Computed values

- ordered Sr₀.₅Ca₀.₅O [P3̄m1], P-3m1 order with 38% unlike pairs: GGA-PBEsol volume 15.0 Å³ per atom
- Ba2RuHgO6 [Fm-3m]: BEEF-vdW volume 15.5 Å³ per atom
- rock-salt InSb [Fm3̄m]: TM volume 27.1 Å³ per atom [measured: InSb (F-43m): volume = 34.12 Å³/atom (diffraction)]
- TiNbSn₂S₈ [P2/m]: r2SCAN+D3(BJ) volume 21.6 Å³ per atom
- Nb2V3Mo [R-3m]: r2SCAN+SOC volume 15.6 Å³ per atom
- Ga2Al2PAs3 [P3m1], +2% uniaxial strain along [0001]: r²SCAN volume 22.5 Å³ per atom
- Co₂Pt₅Ni₃ [C2/m], +0.8% biaxial strain in the (001) plane: PET-OMat-S (machine-learned potential) volume 13.5 Å³ per atom
- SrGaSiH [P3m1]: SOGGA volume 17.8 Å³ per atom [measured: volume = 19.00 Å³/atom (diffraction)]
- Y₄P₃Bi [Pm3̄m]: SOGGA11 volume 25.5 Å³ per atom
- ScN [P4₂/mnm]: HSE volume 14.8 Å³ per atom [measured: ScN (Fm-3m): volume = 10.94 Å³/atom (diffraction)]
- Ba₂SrIn₃Ge₃H₃ [R3]: MS1 volume 23.5 Å³ per atom
- Hf2Co3Ni4 [C2/m], -0.8% biaxial strain in the (010) plane: SevenNet-l3i5 (machine-learned potential) volume 12.7 Å³ per atom
- NbRu₅Al₄ [P4/mmm]: r²SCAN volume 13.9 Å³ per atom
- TaPt6Ga [Amm2]: MACE-MPA-0 (machine-learned potential) volume 15.6 Å³ per atom
- Ga4NP2As [Pmm2]: r2SCAN0 volume 18.0 Å³ per atom
- YCrRh₆ [P4/mmm]: GGA-PBEsol volume 14.4 Å³ per atom
- CdGe₃Se₂Te₂ [R3m]: GGA-PBEsol volume 24.0 Å³ per atom
- ordered SnSe₀.₇₅Te₀.₂₅ [Cmmm], -2.4% biaxial strain in the (010) plane: mBEEF volume 27.1 Å³ per atom
- DyPtSb [I-4m2], +1% uniaxial strain along [001]: MACE-MPA-0 (machine-learned potential) volume 24.0 Å³ per atom
- Ti2Si5C7 [R3m]: MACE-MPA-0 (machine-learned potential) volume 11.3 Å³ per atom
- C3H3BrN2O3 [P21/m]: rVV10 volume 11.7 Å³ per atom
- EuCa₆ [R3̄]: HSEsol volume 43.6 Å³ per atom
- SrCu2O2 [I41/amd], +0.5% biaxial strain in the (110) plane: GGA-PBEsol volume 14.3 Å³ per atom
- Fe₂Si [P6̄2m]: MACE-MPA-0 (machine-learned potential) volume 11.3 Å³ per atom
- HfTaNb₂S₈ [C2/m], +2% biaxial strain in the (100) plane: rVV10 volume 21.1 Å³ per atom
- Ru3Cu2Si5 [R-3m]: r²SCAN volume 12.5 Å³ per atom
- Ti₄GeN₂ [Cmcm], +1.5% uniaxial strain along [100]: r²SCAN volume 12.4 Å³ per atom
- TiCrNb2C4 [C2/m]: GGA-PBEsol volume 10.1 Å³ per atom
- RuPd₃Ir₂Si₃ [Imm2]: r²SCAN volume 14.1 Å³ per atom
- Pd5Cu3 [P63/mcm]: HSE volume 14.3 Å³ per atom
- Y3Pd2Ga7 [R-3m]: r²SCAN volume 18.3 Å³ per atom
- Au3Ge [Pm-3m]: PET-OMat-S (machine-learned potential) volume 18.2 Å³ per atom